First-principles data

| Compound | Space group | Theory | Remark | Result | expt. |
|---|---|---|---|---|---|
| Ti2TlCBi2 | P6_3/mmc, no. 194 | DFT (r2SCAN) | - | G 17.4 GPa; elastic modulus (E) 47.9 GPa | - |
| FeS | I-4m2 | DFT (r2SCAN) | - | site magnetic moment (max.) 3.12 Bohr magnetons; magnetization 0.00 T; magnetic energy difference ΔE = E_other − EFM (lowest-energy other order) -263 meV per magnetic atom | FeS (P-62c): ordered moment = 3.21 μB (for Fe) |
| defect chalcopyrite Hg2SnSe4 | - | DFT-PBE | - | mean atomic volume 30.1 Å³ per atom | volume = 27.55 Å³/atom (diffraction) |
| dysprosium tribromide | R-3, no. 148 | DFT-PBE | 4f levels left out | calculated Eg (direct) 4.33 eV | - |
| Cs4Rb3Ni2F11 | I4/mmm, no. 139 | r2SCAN+U | - | mean atomic volume 19.8 Å³ per atom | - |
| Ta5Pt2Ge | I4/mcm, no. 140 | DFT (r2SCAN) | - | mean atomic volume 16.9 Å³ per atom | - |
| Na2Fe3Cl8 | R3m | DFT-PBE | - | magnetic moment 0.00 μB per atom | - |
| LuTaO4 | P4/nbm | r2SCANh | - | magnetic moment 0.00 μB per atom | - |
| BaZnSb2 | I4/mmm, no. 139 | r2SCAN+rVV10 | - | G 27 GPa; elastic modulus (E) 67 GPa | - |
| La2Ir3Si2 | Cmcm, no. 63 | DFT-PBE | - | mean atomic volume 20.3 Å³ per atom | - |
| RbAgF6 | R-3, no. 148 | hybrid DFT (HSE06) | - | calculated bandgap energy 3.68 eV | - |
| hafnium(IV) oxide | P4_2/m, no. 84 | DFT (r2SCAN) | - | magnetic moment 0.00 μB per atom | - |
| Ba2CaIrO6 | Fm-3m | DFT-PBE | - | site magnetic moment (max.) 1.05 Bohr magnetons; magnetization 0.00 T; magnetic energy difference ΔE = E_other − EFM (lowest-energy other order) -90 meV per magnetic atom | - |
| PtSnTe | P21/c | r2SCAN+rVV10 | - | formation energy per atom -0.56 eV per atom | - |
| CsFeS2 | Immm, no. 71 | DFT-PBE | - | mass per unit volume 3.53 g/cc; E_hull (compound itself excluded from the hull) -59 meV/atom; atomization energy per atom 3.84 eV per atom | density = 3.64 g/cm³ (X-ray density, X-ray diffraction) |
| Ga6P7H3 | R3, no. 146 | hybrid DFT (HSE06) | - | calculated bandgap energy 2.41 eV | - |